First-principles data

* Tl2FBr (R-3m, No. 166): SevenNet-l3i5 (machine-learned potential) (remark: without LO-TO splitting) top optical phonon 159 cm⁻¹
* Hf3Nb5Ru4 (I4/mmm), +1% uniaxial strain along [001]: DFT-r2SCAN mean transverse strain -0.336 %
* AgCNS (C2/c, No. 15), +3% shear deformation between [010] and [100]: PET-OMat-S (machine-learned potential) energy relative to the unstrained cell 0.269 meV/atom, shear stress 0.158 GPa
* SrIn2P2 (R-3m, No. 166): PBEsol+D3(BJ) volume 25 Å³ per atom [measured: SrIn2P2 (P63/mmc): volume 25.86 Å³/atom (90 K, diffraction)]
* TaTi2Co9 (P-3m1, No. 164): DFT-HSE06 density of states within about 0.4 eV of the Fermi level 0.357 states/eV per atom, highest zone-centre vibration of the computed cell 321.9 cm⁻¹
* Sc3Pd2Au (P4/mmm, No. 123): SG4 volume 18 Å³ per atom
* LiAt (F-43m, No. 216): DFT-HSE06 (remark: without LO-TO splitting) top optical phonon 243 cm⁻¹
* YSeO (Cmce, No. 64): DFT-HSE06 (remark: doubtful) mean electron mass 0.39 electron masses
* CsRbAu2I2F4 (Cm): DFT-PBEsol density 5.256 g/cm³, mean distance to the nearest neighbour 2.328 Å, lattice constant b 6.826 Å, lattice constant c 9.170 Å, β of the conventional cell 106.5 °, mean distance from the I site to its first shell of neighbours 2.543 Å
* ordered Mg0.4Zn0.6S0.6Te0.4 (R3m, No. 160): PET-OMat-S (machine-learned potential) energy of formation -0.9 eV per atom
* Ga4AsSb3 (P-4m2), on the lattice of Al4AsSb3: DFT-HSE06 computed smallest direct gap 0.568 eV [measured: unstrained GaAs0.25Sb0.75 (alloy, F-43m): band gap 0.68 eV (polycrystal, 300 K, optical)]
* LaAuSn (P63/mmc): MACE-MPA-0 (machine-learned potential) volume 27 Å³ per atom